Measurements on unstrained SnS (Pnma) find a volume of 24.19 Å³/atom (diffraction). At the PET-OMAD-S (machine-learned potential) level, beta-SnS (space group Cmcm) (+3% biaxial strain in the (001) plane) shows a volume of 24 Å³/atom.

At the r2SCAN meta-GGA level, Hg3Zn2S5 (space group I-4m2) shows a volume of 23 Å³/atom.

Experiment gives C6H3Cl2NO2 (P21/m) at ambient pressure a volume of 13.26 Å³/atom (293 K, diffraction). According to HSE06+D3(BJ), C6H3Cl2NO2 (space group P21/m) (under 2 GPa pressure) has a volume of 11 Å³/atom.

According to PET-OMat-S (machine-learned potential), SnSi3O8 (space group P2/m) has a volume of 9 Å³/atom.

At the DFT (PBEsol) level, MnNi7 (space group P-6m2) shows a volume of 11 Å³/atom.

According to HSE12s, Sc3Ti3P2As3Sb (space group Cm) has a volume of 19 Å³/atom.

According to DFT (PBEsol), Ga4NP2As (space group P3m1) has a volume of 18 Å³/atom.

According to DFT (PBEsol), Y2ScAlO6 (space group R-3) (under uniaxial strain of -1.6% in the [0001] direction) has a volume of 11 Å³/atom.

According to SOGGA, PbHg2BeTe4 (space group R3m) has a volume of 33 Å³/atom.

When unstrained TaCo3 (Pm-3m) is measured, the volume is 12.36 Å³/atom (diffraction). At the rMS-RPBEl level, gamma′-TaCo3 (under uniaxial strain of +3% in the [111] direction) shows a volume of 12 Å³/atom.

Experiment gives PbBPO5 (P3121) at ambient pressure a volume of 11.55 Å³/atom (diffraction). According to r2SCAN meta-GGA, PbBPO5 (space group P3121) (at 3 GPa) has a volume of 12 Å³/atom.

At the r2SCAN meta-GGA level, Rb2TeSeS4 (space group P1) shows a volume of 32 Å³/atom.

Measurements on unstrained Ru (P63/mmc) find a volume of 13.55 Å³/atom (diffraction). According to DFT (PBEsol), hcp Ru (space group P63/mmc) (+0.75% uniaxial strain along [11-20]) has a volume of 13 Å³/atom.

According to MEAM (force field), MnFe14Co (space group Cmmm) (under uniaxial strain of -0.5% in the [100] direction) has a volume of 12 Å³/atom.

According to MACE-MPA-0 (machine-learned potential), BaPbGe2O6 (space group Fm-3m) has a volume of 12 Å³/atom.

According to r2SCAN meta-GGA, SnGe4Se3Te2 (space group I4mm) ((110) plane strained biaxially by -2%) has a volume of 25 Å³/atom.

At the DFT (PBEsol) level, IrCuAl (space group Imma) shows a volume of 13 Å³/atom.

According to r2SCAN meta-GGA, Mg4SiGe3N8 (space group P-4) has a volume of 11 Å³/atom.

According to CHGNet 0.3.0 (machine-learned potential), Ca2AuZn2Sb3 (space group P63/mmc) (under 0.5 GPa pressure) (remark: doubtful: it relaxed to a cell whose proportions differ from the given one's by over 8%) has a volume of 25 Å³/atom.

In experiments on LiGaO2 (Pna21), the volume is 10.75 Å³/atom (diffraction). At the MACE-MPA-0 (machine-learned potential) level, lithium gallium oxide (space group R-3m) shows a volume of 11 Å³/atom.

As measured, unstrained NbTe2 (C2/m) has a volume of 26.20 Å³/atom (diffraction). According to r2SCAN meta-GGA, monoclinic NbTe2 (space group C2/m) (+1.5% uniaxial strain along [010]) has a volume of 28 Å³/atom.

At the DFT (PBEsol) level, NiAu8 (space group I4/mmm) (under uniaxial strain of -2% in the [100] direction) shows a volume of 16 Å³/atom.

Experiment gives Sc3In (P63/mmc) a volume of 23.13 Å³/atom (diffraction). According to SevenNet-0 (machine-learned potential), Sc3In (space group Pm-3m) has a volume of 23 Å³/atom.

In experiments on CaGa2S4 (P21/c), the volume is 22.55 Å³/atom (270 K, diffraction). According to r2SCAN meta-GGA, CaGa2S4 (space group I4/m) has a volume of 24 Å³/atom.